Computed values

## NaCuTe (Pnma)
r2SCAN+rVV10 results
average volume per atom: 21.4 Å³/atom
observed: NaCuTe (P4/nmm): volume = 22.73 Å³/atom (diffraction)

## HeZnTe (F-43m, no. 216)
HSEsol results
calculated band gap: 2.49 eV

## BaAlO2I (C2221, no. 20)
hybrid DFT (HSE06) results
calculated minimum direct band gap: 4.57 eV

## Ca2La6O9 (P-3m1, no. 164)
DFT (r2SCAN) results
volumetric mass density: 5.38 g/cc
energy relative to competing phases: 70 meV per atom
E_coh: 6.35 eV per atom
electronic DOS g(EF): 0.28 per eV per atom

## PtAl2Te4 (I4/m, no. 87)
DFT (r2SCAN) results
magnetization M: 0.00 μB per atom

## Sr2Co2O5 (P4/nbm, no. 125), double counting: following, kelvin: 600
PBEsol+DMFT at 600 K, paramagnetic results
Eg (DMFT, paramagnetic): 1.8 eV
largest PM-state long-lived site magnetic moment along one axis calculated with DMFT: 3.6 μ_B
max. local √⟨m_z²⟩ (DMFT): 3.65 μ_B

## B8 MnO
r2SCAN+U results
maximum magnetic moment on an individual atom: 4.20 μ_B
Js: 0.00 T
energy of the lowest non-ferromagnetic order relative to the ferromagnetic state: -135 meV per magnetic atom
observed: MnO (Fm-3m): ordered moment = 4.58 μB (for Mn)

## KMg(CO3)(HCO3)·H2O (P21, no. 4)
PBE0 results
average volume per atom: 11.7 Å³/atom

## Cu5FeS12 (P2/m, no. 10), without spin polarization
DFT (PBE) results
calculated band gap: 0.00 eV

## Zr2AgB2 (P63/mmc, no. 194)
DFT (r2SCAN) results
maximum magnetic moment on an individual atom: 0.09 μ_B
Js: 0.09 T
absolute value of the spin polarization at EF: 6 %
energy of the lowest non-ferromagnetic order relative to the ferromagnetic state: 2 meV per magnetic atom

## Tl2YAuTe3 (P-1, no. 2)
r2SCAN+rVV10 results
calculated band gap: 0.52 eV

## Th5Ir2In4 (Pbam, no. 55)
DFT (r2SCAN) results
average volume per atom: 26.4 Å³/atom

## K2CuTaS4 (Fddd)
DFT (r2SCAN) results
average volume per atom: 26.6 Å³/atom

## Cd2AuScTe4 (R3m, no. 160)
DFT (r2SCAN) results
enthalpy of formation: -0.68 eV per atom

## Er5Mg3 (Im-3m), no spin
DFT (PBE) results
average volume per atom: 27.7 Å³/atom

## Li17Mn7SeO25 (Cm)
r2SCAN+U results
remark: the magnetic order is undecided
maximum magnetic moment on an individual atom: 3.10 μ_B
Js: 0.62 T

## Sr2OTe (I-42d, no. 122)
hybrid DFT (HSE06) results
calculated minimum direct band gap: 3.23 eV
volumetric mass density: 4.60 g/cc
energy relative to competing phases: 143 meV per atom

## Rb2PtAs2 (Cmmm, no. 65)
DFT (PBE) results
volumetric mass density: 5.39 g/cc
energy relative to competing phases: 72 meV per atom
E_coh: 3.03 eV per atom
electronic DOS g(EF): 0.95 per eV per atom

## Be9Al2As8 (P-4)
DFT (r2SCAN) results
enthalpy of formation: -0.24 eV per atom

## Hf2N (P42/mnm, no. 136)
DFT (r2SCAN) results
enthalpy of formation: -1.35 eV per atom

## Tl3Ag5Te4 (Pm, no. 6)
DFT (PBE) results
average volume per atom: 29.2 Å³/atom

## SrBeSi2N4 (P-62c, no. 190)
G0W0 with the Bethe-Salpeter equation (from r2SCAN) results
calculated optical energy gap from BSE on top of G0W0: 4.44 eV
lowest direct exciton energy (G0W0+BSE): 4.44 eV
calculated exciton binding energy Eb accounted for in the optical band gap: 0.29 eV

## WRe5B2 (Amm2, no. 38)
DFT (r2SCAN) results
average volume per atom: 12.4 Å³/atom

## LiCaF3 (Pnma)
r2SCAN+rVV10 results
average volume per atom: 10.7 Å³/atom

## Tb2NH3 (Pn-3m, no. 224)
DFT (PBE) results
average volume per atom: 12.7 Å³/atom

## LiCaN (Pnma)
DFT (PBE) results
volumetric mass density: 2.35 g/cc
energy relative to competing phases: -30 meV per atom
E_coh: 3.58 eV per atom

## CuPtO2 (Pmmm, no. 47)
DFT (PBE) results
average volume per atom: 12.3 Å³/atom

## MgTiN2 (R-3m, no. 166)
DFT (r2SCAN) results
volumetric mass density: 4.23 g/cc

## Fe2AuF3 (C2, no. 5)
r2SCAN+U results
largest altermagnetic band splitting: 0.70 eV
average altermagnetic (AM) splitting of opposite-spin bands: 0.212 eV
altermagnetic (AM) stabilisation energy ΔE = min(E_non-AM) − min(EAM): 0.0 meV per magnetic atom

## Tl2SiF6 (Fm-3m, no. 225)
r2SCAN0 results
average volume per atom: 16.8 Å³/atom

## Na2LaFeO6 (P21/m, no. 11)
r2SCAN+U results
enthalpy of formation: -1.80 eV per atom

## NiBe2Al (Fm-3m, no. 225)
DFT (PBE) results
magnetization M: 0.00 μB per atom